Formula	Symmetry	System	Method	Calculated E_g [eV]	expt.
wolframite indium orthotantalate	-	+0.5% biaxial strain in the (001) plane	HSE	5.30	-
tetragonal ZnAg2SiS4	No. 82	-0.8% uniaxial strain along [110]	HSE	2.79	unstrained ZnAg2SiS4 (Pc): optical gap 3.28 eV (at an unstated temperature, by diffuse reflectance spectroscopy)
trigonal B2Al4P3As3	No. 156	-	PBEsol+D3(BJ)	0.30	-
MgCuZn2	Cmmm	on the lattice of MgAgZn2	HSE	0.00	-
cubic KRbCsSb	No. 216	-	r²SCAN	1.46	-
tetragonal CuPdCs2Cl6	No. 139	-	LDA	0.00	-
cubic ZrCa6Se8	No. 225	at 1 GPa	GGA-PBEsol	1.48	-
orthorhombic Al2InP3	No. 44	at 4 GPa	AM05	1.40	-